{"formula": "C3Hf4N", "sg": "Pm-3m", "xc": "DFT (LDA)", "formation energy from the elements [eV/atom]": -1.4}
{"formula": "WMoS2Se2", "sg": "Pm", "xc": "GFN1-xTB (tight binding)", "remark": "doubtful: it relaxed to a cell whose proportions differ from the given one's by over 8%", "conduction-band effective mass [m_0]": 0.85}
{"formula": "ilmenite-type NaNbO3", "case": "(10-11) slab, 17.9 Å film", "xc": "HSE06+D3(BJ)", "theoretical VBM–CBM gap [eV]": 5.4, "measured": "bulk NaNbO3 (Pbcm): band gap 3.4 eV (photoconductivity)"}
{"formula": "Mo2Si6W", "sg": "C222", "case": "(001) slab, 19.7 Å film", "xc": "DFT-PBE", "remark": "doubtful: it includes the strain energy of another functional's geometry", "surface formation energy [J/m^2]": 2.0}
{"formula": "MgO3Zn2", "sg": "P3m1", "case": "neutral Mg vacancy (VMg) (site 2 of 2), 36-atom cell", "xc": "revPBE", "remark": "doubtful: the moment doesn't fit the electron count, so bands are partly filled on this k-mesh", "net spin magnetic moment per cell [Bohr magnetons]": 1.778, "largest on-site spin moment [Bohr magnetons]": 0.343}
{"formula": "sinoite (N2OSi2)", "case": "(110) slab, 9.4 Å film", "xc": "DFT-r2SCAN", "⟨d_NN⟩ [Å]": 1.647, "slab thickness d between the centres of the outermost atoms [Å]": 7.792, "shortest interatomic contact [Å]": 1.597}
{"formula": "MgScGe2", "sg": "Amm2", "case": "(010) surface, 6.1 Å film", "xc": "DFT-PBE", "density of states within about 0.2 eV of the Fermi energy [states/eV per atom]": 0.738}
{"formula": "InAlAs2", "sg": "P-3m1", "xc": "DFT-r2SCAN", "a [Å]": 3.867, "lattice parameter c [Å]": 6.398, "mass density [g/cm³]": 5.846, "⟨d_NN⟩ [Å]": 2.698, "shortest interatomic contact [Å]": 2.646}
{"formula": "Ti2AlN", "sg": "P63/mmc", "case": "Zn substituting for Al, 1 in 8", "xc": "DFT-r2SCAN", "a [Å]": 2.983, "lattice parameter c [Å]": 13.60, "mean dopant-site bond length (CN = 12) [Å]": 2.901, "volume change per atom [%]": -0.024}
{"formula": "hexagonal B2Re", "case": "(10-10) slab, 10.1 Å film", "xc": "RPBE", "remark": "doubtful: it includes the strain energy of another functional's geometry", "surface formation energy [J/m^2]": 3.0}
{"formula": "AlInO3", "sg": "R32", "case": "Si substituting for In (SiIn), 1 in 8", "xc": "DFT-PBEsol", "remark": "doubtful", "energy of substitution [eV]": -1.3}
{"formula": "B6Ba", "sg": "R-3m", "case": "neutral B vacancy (VB), under +3% of biaxial strain in the (111) plane, 28-atom cell", "xc": "DFT-PBEsol", "average nearest-neighbor outward relaxation at the defect site [Å]": 0.111, "max. displacement of host atoms [Å]": 0.230}
{"formula": "rutile GeO2", "sg": "P42/mnm", "xc": "DFT (LDA)", "theoretical VBM–CBM gap [eV]": 1.3, "measured": "band gap 4.68 eV (rutile, 10 K, optical absorption)"}
{"formula": "A-type Y2O3", "sg": "P-3m1", "case": "(0001) surface, 5.9 Å film", "xc": "HSE06@PBE", "E_vac − E_CBM [eV]": 2.1, "measured": "Y2O3 (Ia-3): electron affinity 1.84 eV"}
{"formula": "O2Ti(B)", "sg": "C2/m", "case": "(100) slab, 11.5 Å film", "xc": "MACE-MPA-0 (machine-learned potential)", "surface formation energy [J/m^2]": 0.7, "measured": "TiO2 (rutile, P42/mnm): mean surface energy 2.2 J/m² (surface enthalpy)"}
{"formula": "BGaNSb", "sg": "P3m1", "case": "neutral N self-interstitial (N_i), 36-atom cell", "xc": "DFT-PBEsol", "max. displacement of host atoms [Å]": 0.620}